* (001)-oriented scheelite-type NaO4I surface, film thickness 11.4 Å: r2SCAN meta-GGA mean NN distance 1.891 Å, slab thickness between the outermost nuclei 10.89 Å, shortest interatomic contact 1.769 Å
* (010)-oriented orthorhombic dimolybdenum carbide surface, film thickness 12.1 Å: BLYP (remark: doubtful: it includes the strain energy of another functional's geometry) surface energy σ 2.41 J/m²
* fergusonite YNbO4 in C2/c, (010) surface, 16.4 Å film: DFT (PBEsol) calculated band gap 3.27 eV [observed: bulk YNbO4 (C2/c): band gap 4.1 eV (powder, absorption edge and luminescence excitation)]
* (100)-oriented Ga5PAs2Sb2 surface in Imm2, film thickness 8.3 Å: r2SCAN meta-GGA (remark: doubtful: it includes the strain energy of another functional's geometry) surface energy σ 0.62 J/m²
* molybdenum dioxide (MoO2), (100) film, thickness of about 9 Å, with substitution of the outermost O by S: DFT-LDA near-Fermi-level density of states (DOS, window half-width ≈ 0.2 eV) 0.732 states/eV per atom, degree of spin polarisation around EF 2.98 %, maximum spin magnetic moment on a single atom 0.950 Bohr magnetons
* GeSb2STe3 in R3m, sheet, 1L nanosheet: r2SCAN meta-GGA (remark: doubtful) VBM depth below vacuum 4.61 eV
* Ca6As3Br2Cl in P31m: DFT (PBEsol) (remark: doubtful) hole effective mass mh* harmonically averaged over directions 1.004 m0
* WMo2 in Cmmm: DFT (PBEsol) near-Fermi-level density of states (DOS, window half-width ≈ 0.2 eV) 0.514 states/eV per atom
* (100)-oriented IrSbTe surface in Pca2_1, film thickness 12.8 Å: revPBE conduction band minimum below the vacuum level 4.56 eV
* (111)-oriented AuCu3-type YIn3 surface in Pm-3m, film thickness 5.3 Å: r2SCAN+rVV10 (remark: doubtful) near-Fermi-level density of states (DOS, window half-width ≈ 0.2 eV) 0.657 states/eV per atom
* GeSi5 in P3m1, Sb substituting for Ge (site 2 of 2), 1 in 6: DFT (PBE) unit cell dimension a 3.902 Å, unit-cell edge length c 19.29 Å, mean distance between the dopant and its 4 nearest neighbours 2.591 Å, volume change per atom 1.470 %
* hcp Sc in P63/mmc, (0001) surface, 5.1 Å film: PET-OMat-S (machine-learned potential) surface energy σ 1.05 J/m²
* CsSbF6 in R-3, (11-20) surface, 11.3 Å film: DFT-LDA conduction band minimum below the vacuum level 4.68 eV
* Ga2Al2SbAs3 in R3m: DFT-LDA (remark: doubtful: it includes the strain energy of another functional's geometry) ΔEf -0.31 eV/atom
* Ti2N in R-3m, (11-20) surface, 4.5 Å film: DFT (PBE) work function φ 3.19 eV
* (11-20)-oriented Cd2SeTe surface in P3m1, film thickness 8.9 Å: DFT (PBE) VBM depth below vacuum 5.35 eV